Calculated properties

crystal, space group, case, theory, theoretical bandgap [eV], experimental value
Al4Cu, No. 139, -, DFT (LDA), 0.00, -
cubic BaTiO3, Pm-3m, -, GW (G0W0@PBE), 3.09, "band gap 3.41 eV (thermal gap from high-temperature equilibrium conductivity (above 600 C), conductivity minimum vs PO2)"
GaAlO3, Cm, -, rSCAN, 3.96, "GaAlO3 (alloy, R-3c): band gap 6.45 eV (film, XPS energy-loss onset)"
S2SeZn3, No. 156, +2.4% biaxial strain in the (11-20) plane, DFT (LDA), 0.88, -
AlAs4Ga3, No. 38, -3% uniaxial strain along [001], HSE06@PBE, 1.03, "Ga0.75Al0.25As (alloy, F-43m): band gap 1.81 eV (film, 300 K, direct, reflectivity)"
gold(I) bromide (AuBr), No. 141, at 2 GPa, DFT-HSE06, 2.01, -
GeO8Sn3, No. 121, -, HSE03, 2.40, -
SnSi3C4, P3m1, -, TASK, 1.76, -